1. Ga₂InAsSb₂ (P3m1), point defect Sn_Sb (next to 1 Ga and 3 In), site fraction 1/8: DFT-PBEsol DOS near E_F (about ±0.4 eV) 0.121 states/eV per atom
2. Bi₄Sb₂Te₉ (C2/m): r2SCAN+rVV10 hole conductivity effective mass (directional harmonic mean) 0.181 m_0
3. VSb₂ (I4/mcm), (101)-oriented surface, thickness t = 6.3 Å: DFT-PBEsol magnetic moment 0.26 μ_B/atom
4. CaNiGeH (P4/nmm): DFT-PBEsol atomic volume 14.7 Å^3/atom [experiment: volume 15.52 Å³/atom (diffraction)]
5. beta-cristobalite SiO₂ (I-42d), (110)-oriented surface, thickness t = 12.5 Å: PET-OMAD-S (machine-learned potential) surface energy 1.99 J/m^2 [experiment: SiO2 (amorphous, fused silica): mean surface energy 0.3 J/m² (approximate, solid-vapour)]
6. PbPd2As2 (P4/nmm), (100) surface, 4.4 Å film: PET-MAD-S 1.6 (machine-learned potential) surface energy 0.34 J/m^2
7. zinc-blende GaBi, (110)-oriented surface, thickness t = 6.8 Å: DFT-PBE DOS near E_F (about ±0.2 eV) 0.137 states/eV per atom
8. TaHfSe4 (P2/m): DFT (LDA) (remark: doubtful: it includes the strain energy of another functional's geometry) formation enthalpy -1.05 eV atom⁻¹
9. α-quartz GeO₂, (0001)-oriented surface, thickness t = 9.5 Å: PBE+D3 (remark: doubtful: it includes the strain energy of another functional's geometry) surface energy 0.92 J/m^2
10. AlCl₃ (R-3c), point defect V_Cl[0], Cl-rich limit, 32-atom supercell: SevenNet-l3i5 (machine-learned potential) energy of formation 1.93 eV
11. NiCuAl₂ (P4/mmm): PET-OMat-S (machine-learned potential) C44 100.3 GPa, polycrystalline Poisson's ratio ν (Hill average) 0.321, polycrystalline longitudinal elastic wave velocity v_l 6.030 km s⁻¹, transverse acoustic velocity v_T in polycrystalline form 3.098 km s⁻¹, Debye temperature Θ_D from the average sound velocity 444.1 K
12. NiNbO₄ (P2/c): optB88-vdW DOS near E_F (about ±0.4 eV) 0.263 states/eV per atom, spin polarization ratio near the Fermi energy 59.61 %, largest local spin magnetic moment μ_spin 0.756 Bohr magnetons
13. CsRbSb₄S₈ (P1): PET-MAD-S 1.6+D3(BJ) (machine-learned potential) (remark: doubtful: it relaxed to a cell whose proportions differ from the given one's by over 8%) incompressibility 18 GPa
14. MoSi₂, film, in (001) orientation,, thickness: approx. 8 Å: DFT-PBE work function 4.43 eV
15. W₅Mo₃ (C2/m), point defect Re_Mo (next to 4 Mo and 4 W), dopant: Re, 16.7%: DFT (LDA) DOS near E_F (about ±0.4 eV) 0.569 states/eV per atom
16. AgTaO₃ (R-3c): DFT-HSE06 calculated bandgap energy 3.26 eV
17. Y₄PN₃ (Pm-3m): PET-OMat-S (machine-learned potential) atomic volume 17.0 Å^3/atom
18. Na3Bi (Fm-3m), (110) surface, 16.1 Å film: DFT-PBEsol surface energy 0.36 J/m^2
19. VZrTiN₃ (P3m1), point defect C_N (next to 3 Ti and 3 V), site fraction 1/12: DFT-PBEsol DOS near E_F (about ±0.4 eV) 0.451 states/eV per atom
20. Ruddlesden-Popper Sr₂TiO₄ (I4/mmm): WC calculated lowest direct band-gap energy E_dir 2.115 eV
21. RbLiF₂ (C2/c): DFT-PBE calculated lowest direct band-gap energy E_dir 6.549 eV
22. Cr₂VO₄ (Fd-3m), point defect v_O[0], relative to the pure elements, supercell of 28 atoms: DFT-r2SCAN (remark: doubtful: it includes the strain energy of another functional's geometry) energy of formation 5.23 eV
23. Sn₂S₃Se (C2/m), 2D slab, number of layers: 1: TPSS electron affinity 5.21 eV
24. Cs2PbSnI4Br2 (Pmmm): SevenNet-l3i5 (machine-learned potential) (remark: doubtful: the cell and its end members may not have kept one structure) mixing enthalpy with respect to P4/mmm Cs₂PbSnBr₆ and P4/mmm Cs₂PbSnI₆ 14.39 meV atom⁻¹
25. SnSi₄C₃Ge₂ (P3m1), point defect V_Ge[0] (3-fold site), periodic cell with 30 atoms: DFT-PBEsol DOS near E_F (about ±0.4 eV) 0.150 states/eV per atom
26. In₂GaPAs₂ (P3m1), point defect Ga_As[0] (next to 3 Ga and 1 In), relative to the pure elements, supercell of 24 atoms: DFT (LDA) (remark: doubtful: it includes the strain energy of another functional's geometry) energy of formation 1.52 eV
27. Li₆FeNiN₄ (I222), point defect Hᵢ[0], relative to the pure elements, supercell of 24 atoms: MACE-MPA-0 (machine-learned potential) energy of formation 0.34 eV
28. Ga₂AlBAs₄ (Pm): PET-MAD-S 1.6 (machine-learned potential) formation enthalpy -0.29 eV atom⁻¹
29. La₂FeAlO₆ (R-3): MACE-MPA-0 (machine-learned potential) (remark: not the ground state) incompressibility 164 GPa
30. CsCl-type MgAu: DFT (LDA) DOS near E_F (about ±0.2 eV) 0.273 states/eV per atom, ⟨v_F⟩ 13.83 10⁵ m/s
31. α-PbF2 (Pnma), (010) surface, 7.7 Å film: DFT-r2SCAN surface energy 0.31 J/m^2
32. InGa₃O₆ (Cm): HSE06@PBE calculated maximum bandgap in the neighbourhood of the Fermi energy 3.205 eV, calculated electronic gap between occupied and empty levels 3.205 eV [experiment: (In0.25Ga0.75)2O3 (alloy): band gap 4.55 eV (film)]